Simulation summary

DD-r2SCANH predicts that BaMgNH (P6_3mc) has a theoretical smallest direct gap of 3.304 eV and a median energy of optical excitations of 6.312 eV.

optB88-vdW gives ordered CdSe0.375Te0.625 (P3m1) (remark: doubtful: it includes the strain energy of another functional's geometry) an enthalpy of formation of -0.45 eV per atom.

PET-MAD-S 1.6+D3(BJ) (machine-learned potential) gives C6H11NO2 (P-1) (+1.5% uniaxial deformation along [010], cell otherwise fixed) an energy relative to the unstrained structure of -0.110 meV atom⁻¹.

DFT-HSE06 predicts that FeCo2Ni (I-4m2) has a density of electronic states g(E) within roughly 0.2 eV on either side of the Fermi level of 0.308 states/eV per atom, a degree of spin polarisation around EF of -38.52 % and a largest single-site spin moment (m_max) of 3.241 Bohr magnetons.

When CuFeO2 (delafossite, rhombohedral, R-3m) is measured, the saturation moment per atom is 1.25 μB (powder, in a saturating field, 8 K, pulsed-field magnetization). DFT-HSE06 gives CuFeO2 (P6_3/mmc) (up-down-up-down spin configuration) a net spin moment of 0.00 μ_B/atom.

DFT-r2SCAN gives SrCd2Cl6 (C2/m) an electron band mass of 0.46 m0.

rVV10 gives V5Se2 (I4/mmm) (+4.5% shear, axes [100] and [001]) a density of electronic states g(E) within roughly 0.2 eV on either side of the Fermi level of 1.000 states/eV per atom, an energy relative to the unstrained structure of 0.982 meV atom⁻¹ and a σ_shear of 0.495 GPa.

PBEsol+D3 gives Ca2BiSbO6 (R-3) a volume per atom of 14.2 Å^3/atom.

DFT-HSE06 predicts that Sc3TiSn2N2 (P3m1) (remark: without LO-TO splitting) has a highest Γ-point phonon frequency of 501 cm-1.

r2SCAN+D3(BJ) gives NbMo3Se7Te (P3m1) (+2% (0001) biaxial strain) a volume per atom of 22.1 Å^3/atom.

DFT-r2SCAN gives K2BaIrO4 (I-4m2) a largest single-site spin moment (m_max) of 1.669 Bohr magnetons.

DFT-HSE06 gives SrPd4O8 (R-3m) an enthalpy of formation of -0.61 eV per atom.

SG4 gives MgCdHgS3 (C222_1) a theoretical bandgap energy of 1.12 eV.

DFT-HSE06 predicts that TeS3O8 (C2) (remark: doubtful: it includes the strain energy of another functional's geometry) has an enthalpy of formation of -1.00 eV per atom.

DFT-PBEsol gives KSrHgSb (P-43m) a bulk modulus K of 24 GPa.

DFT (LDA) gives CoCu6 (R-3m) a theoretical bandgap energy of 0.00 eV.

DFT-PBEsol gives Cs2TaOBr5 (I4mm) (at the lattice parameters of Cs2TaOCl5) a directionally averaged hole effective mass (harmonic mean) of 0.854 m0.

evGW0@PBEsol predicts that BaCaGeS4 (P2_1/m) (uniaxial strain ∥ [100]: -1%) has a theoretical bandgap energy of 4.13 eV.

PET-OMAD-S (machine-learned potential) gives CaIn2SiO6 (Cc) ((001) plane strained biaxially by -3.6%, remaining dimensions unchanged) an energy relative to the unstrained structure of 23.96 meV atom⁻¹ and a mean in-plane stress (negative in compression) of -8.814 GPa.

MACE-MPA-0 (machine-learned potential) gives Mg2ScTaO6 (R3) a volume per atom of 11.3 Å^3/atom.

DD-RSH-CAM predicts that SrBi2O6 (P-31m) (P = 7.5 GPa) has a theoretical smallest direct gap of 4.360 eV.

DFT-r2SCAN predicts that TaV4W5 (P4/mmm) has a bulk modulus K of 257 GPa.

DFT-PBEsol predicts that PdNiCuSn (Pmmm) (+3.6% shear, axes [001] and [010]) (remark: without LO-TO splitting) has a highest Γ-point phonon frequency of 232 cm-1.

DFT-PBEsol predicts that RuP (Pnma) has a density of electronic states g(E) within roughly 0.4 eV on either side of the Fermi level of 0.460 states/eV per atom.